First-principles data

* brownmillerite Ca2Fe2O5: PBE+D3 volume 12.3 Å³/atom [observed: volume 12.38 Å³/atom (diffraction)]
* BaCuTeF in P4/nmm: revTPSS lattice constant a 4.396 Å, lattice constant c 9.295 Å [observed: a = 4.43, c = 9.371 Å (cell quoted from ICSD entry 245624)]
* rock-salt CaS: r2SCAN+D3 volume 22.7 Å³/atom [observed: volume 23.03 Å³/atom (diffraction)]
* La2Zr2O7 in Fd-3m: LAK computed band gap 4.66 eV
* rock-salt ZrC in Fm-3m: BLYP volume 13.5 Å³/atom [observed: volume 12.98 Å³/atom (298 K, diffraction)]
* α-NbO2: DFT-LDA static dielectric constant 55.9 [observed: static permittivity 17.5 (low-temperature tetragonal, along c, 298 K, IR reflectance oscillator fit)]
* GdPdBi in F-43m: hybrid DFT (HSE06) elastic constant C33 138 GPa, elastic constant C44 43.1 GPa, elastic constant C66 43.1 GPa
* Ca2Ge in Pnma: PBE+D3 lattice constant a 7.459 Å, lattice constant b 4.805 Å, lattice constant c 8.958 Å [observed: a = 7.734, b = 4.834, c = 9.069 Å (diffraction, on the paper's own axes)]
* Y-124 (Ba2YCu4O8): SCAN (remark: in its own antiferromagnetic order) magnetic moment 0.00 μB/atom
* ErSi2 in P6/mmm: BLYP volume 19.9 Å³/atom
* Sr4V2O4(Se2O5)(SeO3)4 in Fdd2: LAK lattice constant a 12.231 Å, lattice constant b 25.414 Å, lattice constant c 12.911 Å [observed: a = 12.158, b = 25.161, c = 12.859 Å (296 K, diffraction, on the paper's own axes)]
* C15 LaRu2: SCAN magnetic moment 0.11 μB/atom
* BaMnF4 in Cmc21: LAK (remark: in its own antiferromagnetic order) magnetic moment 0.00 μB/atom
* eta-Ti4Ni2O: optB88-vdW volume 12.8 Å³/atom [observed: volume 12.98 Å³/atom (diffraction)]
* NaCl-type BaS, on the r2SCAN+rVV10 structure: r2SCAN with spin-orbit coupling, by independent particles and with the shift to HSE06's gap, at long wavelengths refractive index 2.09, birefringence 0.000 [observed: refractive index 2.155 (B1, rock salt, at 589 nm)]
* Cs-I: DFT (r2SCAN) cohesive energy 0.68 eV per atom [observed: cohesive energy 0.808 eV per atom (0 K)]